Computed values

praseodymium cobalt carbide (PrCoC$_2$) (Cc, #9), neutral C-site vacancy (VC); r²SCAN (remark: 4f moments left out); net moment change per monovacancy (ΔM$_{vac}$) 0.58 Bohr magnetons
Cu2PS4 (I-4); r²SCAN; calculated density 3.67 g/cm³; energy relative to the most stable decomposition products 16 meV atom⁻¹; E$_{coh}$ 3.59 eV per atom; total DOS at the Fermi energy 0.63 per eV per atom
rhombohedral TiCdO$_3$; HSE; V/N 11.8 Å³ per atom [measured: volume = 11.85 Å³/atom (diffraction)]
Zr2IrZn (P21/m); r²SCAN; shear modulus G 54 GPa; Young's modulus (Y) 143 GPa
tungsten boride (W$_3$B$_2$) (Cmmm, #65); r²SCAN; shear modulus G 204 GPa; Young's modulus (Y) 513 GPa
lithium hafnium nitride (LiHf$_2$N$_3$) (Cmcm, #63); r2SCANh; calculated energy band gap 1.54 eV
Nd2GeO5 (P21/c); r²SCAN; V/N 14.5 Å³ per atom
LuAg2 (I4/mmm); r²SCAN; net magnetization 0.00 μB per atom
matlockite-type SrClF; r²SCAN; bulk modulus B$_0$ 54 GPa [measured: bulk modulus = 61 GPa]
CdLi$_2$SiO$_4$ (Pnma, #62); HSE; calculated minimum direct band gap 4.76 eV
tetragonal WPbO$_4$; r²SCAN; bulk modulus B$_0$ 76 GPa [measured: bulk modulus = 64 GPa (scheelite, 298 K, isothermal, K' fixed at 4, high-pressure X-ray diffraction)]
calcium titanium tungsten oxide (Ca$_2$TiWO$_6$) (P2$_1$/c, #14); r²SCAN; enthalpy of formation -3.01 eV per atom
chromium manganese aluminum boride (CrMn$_2$AlB$_4$) (Pmmm, #47), (001) facet; r²SCAN; work function 4.11 eV
silver bismuth telluride (Ag$_3$BiTe$_3$) (R-3, #148); HSE; calculated energy band gap 1.28 eV
Ba2ZnReO6 (Fm-3m); r²SCAN; net magnetization 0.10 μB per atom [measured: saturation moment per atom = 0.024 μB (powder, 2 K, SQUID magnetometry)]
yttrium iridium telluride (Y$_2$IrTe) (R-3m, #166); r2SCAN+rVV10; enthalpy of formation -1.15 eV per atom